Simulation summary

NaS (P63/mmc) by SevenNet-l3i5 (machine-learned potential) → cell volume per atom 29 Å³/atom; vs expt.: NaS (R-3m): volume = 26.23 Å³/atom (diffraction)
PdNa2C2 (#164) by DFT-LDA → cell volume per atom 17 Å³/atom
Lu2YAlO6 (#155) by DFT (PBEsol) → cell volume per atom 13 Å³/atom
Pt3Se2Te4 (Cm) by PBE+D3(BJ) → cell volume per atom 23 Å³/atom
GaP (#166), +1.5% biaxial strain parallel to (0001) by r2SCAN meta-GGA → cell volume per atom 21 Å³/atom; vs expt.: unstrained GaP (F-43m): volume = 20.24 Å³/atom (diffraction)
MnPd2 (Pnma), +0.5% uniaxial strain along [001] by CHGNet 0.3.0 (machine-learned potential) (remark: doubtful: it relaxed to a cell whose proportions differ from the given one's by over 8%) → cell volume per atom 15 Å³/atom
cubic perovskite TiBaO3, initialized in Pm-3m symmetry by PBE+U → cell volume per atom 13 Å³/atom; vs expt.: volume = 13.14 Å³/atom (298 K, diffraction)
ordered Ge0.5Si2.5N4 (#6), +1% uniaxial deformation along [100] by DFT (PBE) → cell volume per atom 11 Å³/atom